First-principles data

According to DFT (PBEsol), rhombohedral ordered K2.5Li0.5As in R-3m has a ρ of 2.298 g/cm^3, a mean NN distance of 3.059 Å, a lattice parameter along the a axis of 5.662 Å, a c-axis length of 27.51 Å and a mean As NN distance of 2.459 Å.
According to DFT (PBEsol), a Ru-for-In substitution (Ru_{In}) in Cu3Au-type Ni3In (12.5% Ru-doped) (remark: doubtful) has a net spin magnetic moment per cell of 0.593 μ_B.
According to hybrid DFT (HSE06), tetragonal Pd4NiPt4 in I4/mmm (remark: doubtful) has an energy relative to the composition-weighted average of Pd4Ni5 and Pd4Pt5 in their I4/mmm forms of -90.50 meV/atom.
At the Stillinger-Weber (force field) level, monoclinic Cd4Zn6TeS3Se6 in Pm shows a polycrystalline transverse sound velocity of 2.531 km/s and a Debye temperature from elastic constants of 289.7 K.
According to DFT (LDA), tetragonal Cs2MoOF5(100) in I4mm (12.9 Å thick film) has a maximum spin magnetic moment on a single atom of 0.792 μ_B.
According to r2SCAN+D3(BJ), an Y-for-Hf substitution (Y_{Hf}) (site 1 of 2) in triclinic HfTiS3Se in P-1 (site fraction 1/4) has a lattice parameter along the a axis of 3.602 Å, a b-axis lattice constant of 6.248 Å, a c-axis length of 12.04 Å, a mean distance between the dopant and its 6 nearest neighbours of 2.647 Å and a relative change in volume per atom of -0.023 %.
According to hybrid DFT (HSE06), a Hf-for-Mo substitution (Hf_{Mo}) in trigonal Mo2C (dimolybdenum carbide) in P-31m (site fraction 1/18) has a N(E) within ~0.4 eV of E_F of 0.457 states/eV per atom.
According to hybrid DFT (HSE06), monoclinic LaZn3In in C2/m has a N(E) within ~0.4 eV of E_F of 0.372 states/eV per atom.
At the DFT (r2SCAN) level, the (11-20) surface of PdAuNiSn2 in P3m1 (6.5 Å film) shows a WF of 4.54 eV.
At the DFT (r2SCAN) level, In substituting for Hg (9-fold site) in Ca5Hg3 in Fmmm (1 in 12) shows a N(E) within ~0.4 eV of E_F of 0.822 states/eV per atom.
Experimentally, undoped CuAl0.5Ga0.5O2 (alloy, R-3m) has a band gap of 2.84 eV (optical absorption). According to evGW0@r2SCAN, a neutral vacancy on the O sublattice (V_{O}) (next to 1 Al, 1 Cu and 2 Ga) in orthorhombic Cu2GaAlO4 in Pmma (simulation box of 32 atoms) has a calculated max. energy gap near E_F of 2.852 eV and a calculated energy gap between occupied and unoccupied states of 2.852 eV.
At the HSEsol+SOC level, the (010) surface of La2GaAl5 in Amm2 (13.2 Å film) (remark: doubtful) shows a N(E) within ~0.2 eV of E_F of 0.367 states/eV per atom.
According to r2SCAN+SOC, a neutral C interstitial in Ca3Pd2Au in Cmmm (24-atom cell) has a N(E) within ~0.4 eV of E_F of 0.398 states/eV per atom.
According to DFT (PBEsol), YScAuAg in F-43m has a formation enthalpy of -0.57 eV/atom.
According to SCAN+rVV10, Sb substituting for Te in Pb3S2Te in P-1 (1 in 4) (remark: doubtful: it includes the strain energy of another functional's geometry) has a substitutional energy of 1.31 eV.
According to SCAN, a vanadium-for-Ge substitution in α-germanium telluride (site fraction 1/16) has a net spin magnetic moment per cell of 3 μ_B and a maximum spin magnetic moment on a single atom of 2.509 μ_B.
According to hybrid DFT (HSE06), monoclinic Mg3CdSn2O8 in Pm has a ρ of 5.654 g/cm^3, a mean NN distance of 2.052 Å, a lattice parameter along the a axis of 5.264 Å, a b-axis lattice constant of 3.102 Å, a c-axis length of 9.905 Å and a β angle of the conventional unit cell of 90.38 degrees.
According to DFT (r2SCAN), Ge substituting for Ga (next to 1 As and 3 P) in InGa3P3As in Amm2 (1 in 12) (remark: doubtful) has a substitutional energy of 1.73 eV.
At the hybrid DFT (HSE06) level, a sheet of Ti2MnTe6 in C2/m (1 layer) shows a magnetization M of 0.37 Bohr magnetons per atom.
At the DFT (r2SCAN) level, rhombohedral CoNi2Zn(10-10) in R-3m (3.6 Å thick film) shows a N(E) within ~0.2 eV of E_F of 0.707 states/eV per atom, a spin polarization near E_F of -53.06 % and a maximum spin magnetic moment on a single atom of 2.212 μ_B.
According to CHGNet 0.3.0 (machine-learned potential), trigonal RuCoPbO6(11-20) in P312 (7.6 Å thick film) has a γ_surf of 0.32 J m⁻².
According to DFT (r2SCAN), tetragonal Co8Ga in I4/mmm has a magnetization M of 1.56 Bohr magnetons per atom.
According to DFT (PBEsol), hexagonal FePt5(10-10) in P-62m (16.5 Å thick film) has a WF of 5.32 eV.
At the rev-vdW-DF2 level, monoclinic HfSn4SSe9 in Cm (remark: doubtful: the gap is so narrow that the bands may be inverted) shows a CBM effective mass of 0.59 m₀.
At the DFT (r2SCAN) level, scheelite-type potassium perruthenate(001) (12.6 Å thick film) shows a magnetization M of 0.17 Bohr magnetons per atom.
At the DFT (r2SCAN) level, rhombohedral La3Ag2Al7 in R-3m shows a lattice parameter along the a axis of 5.706 Å and a c-axis length of 27.01 Å.
At the DFT (PBEsol) level, Ti2WAl in P4/mmm shows a bulk modulus B_0 of 153 GPa.
According to DFT (r2SCAN), a Sc-for-Ca substitution (Sc_{Ca}) (11-fold site) in orthorhombic Ca3SiO in Imma (16.7% Sc-doped) has a lattice parameter along the a axis of 6.570 Å, a b-axis lattice constant of 9.018 Å, a c-axis length of 6.711 Å, a mean distance between the dopant and its 2 nearest neighbours of 2.150 Å and a relative change in volume per atom of -4.138 %.
According to PET-OMAD-S (machine-learned potential), monoclinic WMo3P6Sb2 in Cm has a formation enthalpy of -0.38 eV/atom.
According to r2SCAN+SOC, a neutral Ag vacancy in Ag2CdI4 in I-42m (35-atom cell, from the pure elements) (remark: doubtful: it includes the strain energy of another functional's geometry) has a defect formation energy of 0.92 eV.
According to hybrid DFT (HSE06), As substituting for Te (site 2 of 2) in Mg2Cd2STe3 in C2 (1 in 12) has a lattice parameter along the a axis of 13.96 Å, a b-axis lattice constant of 6.337 Å, a c-axis length of 6.343 Å, a mean distance between the dopant and its 4 nearest neighbours of 2.685 Å and a relative change in volume per atom of -1.151 %.
According to DFT (r2SCAN), tetragonal Cs2ReFBr5 in I4mm (remark: not the ground state) has a cell volume per atom of 34.5 A^3/atom.